[PET-MAD-S 1.6 (machine-learned potential)] Ca₃IrSn₃ in C2/m, #12: lowest optical phonon at the zone centre (negative if imaginary) = 42.35 cm⁻¹
[SevenNet-0 (machine-learned potential)] Sr₂Sb₂O₂S₃ in C2/m, #12, neutral Sb self-interstitial (Sbᵢ), 27 atoms per supercell, pure elements as reference: formation energy = 1.8 eV
[MS0] V2Sn in I4/mmm, (101) surface, 15.2 Å film: work function = 3.4 eV
[r2SCAN] Si₇C₅Ge₂ in I4̄m2, #119, Bi atom occupying a Si lattice site (BiSi) (site 4 of 4), with 7.14% bismuth: lattice constant a = 3.326 Å, lattice constant c = 33.97 Å, mean distance from the doped site to its 4 nearest neighbours = 2.324 Å, change in volume per atom = 5.611 %
[r2SCAN] LaZr₂Ga₂ in I4/mmm, #139: lattice constant a = 4.355 Å, lattice constant c = 12.53 Å, density = 6.438 g/cm³, mean distance to the nearest neighbour = 2.830 Å, shortest distance between two atoms = 2.546 Å
[PBEsol] MgCu2 in P63/mmc: density of states within about 0.4 eV of the Fermi level = 0.389 states/eV per atom
[PBEsol] MoRh₂ in Pnma, #62: density of states within about 0.4 eV of the Fermi level = 0.679 states/eV per atom
[optB88-vdW] AlB2-type TaB2 in P6/mmm: density of states within about 0.4 eV of the Fermi level = 0.346 states/eV per atom
[HSE06] La3Pd2Ag in R-3c, (11-20) surface, 11.5 Å film: work function = 2.5 eV
[PBEsol] MgCuSb in Cmc2₁, #36, neutral Li interstitial (Liᵢ), 24 atoms per supercell, pure elements as reference: formation energy = 0.2 eV
[rVV10] Sb₄S₂SeTe₃ in Cm, #8: mean spacing of the layers = 9.765 Å
[PBEsol] NaSr₂InBr₆ in R3, #146, neutral Br vacancy defect (VBr) (site 1 of 2), 30 atoms per supercell, pure elements as reference: formation energy = 3.9 eV
[MACE-MPA-0 (machine-learned potential)] delafossite SmCuO₂: volume = 17 Å³/atom; vs experimental value: volume = 16.51 Å³/atom (diffraction)
[PBEsol] ScBiRu₂O₆ in R3, #146, neutral O vacancy defect (VO) (3-fold site), 30 atoms per supercell, pure elements as reference (remark: doubtful: it relaxed to a cell whose proportions differ from the given one's by over 8%): formation energy = 3.3 eV
[r2SCAN] PbGaBO₄ in Pnma, #62: theoretical widest gap near the Fermi level = 3.646 eV, theoretical gap between filled and empty levels = 3.646 eV
[r²SCAN50] MgTi2O5 in C2/c, Sc substituting for Ti, 1 in 12: theoretical gap between filled and empty levels = 5.569 eV, net spin moment of the cell = 1 μB, largest spin moment on one atom = 0.657 μB
[MACE-MPA-0 (machine-learned potential)] TiMoN in I4₁md, #109: elastic constant C44 = 100.3 GPa, Poisson's ratio (Hill average) = 0.325, longitudinal speed of sound in a polycrystal = 7.069 km/s, transverse speed of sound in a polycrystal = 3.598 km/s, elastic Debye temperature = 522.1 K
[LDA] Ca₂Zn₃Ga₄Al in P4̄m2, #115, neutral Ca self-interstitial (Caᵢ), 30 atoms per supercell: density of states within about 0.4 eV of the Fermi level = 0.259 states/eV per atom
[LDA] BaGa₄Al₃ in P4/mmm, #123: bulk modulus = 62 GPa
[DD-r²SCANH] Sc₂In₃AlN₆ in Pmm2, #25: theoretical widest gap near the Fermi level = 2.197 eV, theoretical gap between filled and empty levels = 2.197 eV
[PBEsol] LaPd₂Ga in R3̄m, #166, (112̄0) facet, 8.8-Å-thick slab: work function = 3.9 eV
[HSE06] BaMg2SbBi in P3m1, Te substituting for Sb, 1 in 9: theoretical widest gap near the Fermi level = 1.267 eV, theoretical gap between filled and empty levels = 0.000 eV
[r2SCAN] Ba₂Au₆AgZn in C2/m, #12, (010) facet, 13.8-Å-thick slab: surface energy = 0.6 J/m2
[DD-RSH-CAM] K2PdS2 in Cmc21: theoretical widest gap near the Fermi level = 3.229 eV, theoretical gap between filled and empty levels = 3.229 eV